Simulation summary

SrTiO3 (space group P2_1/m, #11), -3% uniaxial strain along [001] by r²SCAN -> average volume per atom 16 Å³ per atom; vs lab value: unstrained SrTiO3 (Pm-3m): volume 11.91 Å³/atom (diffraction)
GaAlP2 (space group Pmm2, #25) by PET-OMat-S (machine-learned potential) -> average volume per atom 21 Å³ per atom
CaRh3SiGe (space group P-6m2, #187) by r²SCAN -> average volume per atom 17 Å³ per atom
Au2CrO2 (space group P-3m1) by PBEsol -> average volume per atom 13 Å³ per atom
L12 CrPt3 (space group Pm-3m, #221) by LAK -> average volume per atom 15 Å³ per atom; vs lab value: volume 14.52 Å³/atom (diffraction)
SrSnSSe (space group Pmm2, #25) by r²SCAN -> average volume per atom 29 Å³ per atom
MgCd4SSe4 (space group R3m) by PBEsol0 -> average volume per atom 27 Å³ per atom
CaSe2 (space group I4/mcm, #140) by PBEsol -> average volume per atom 24 Å³ per atom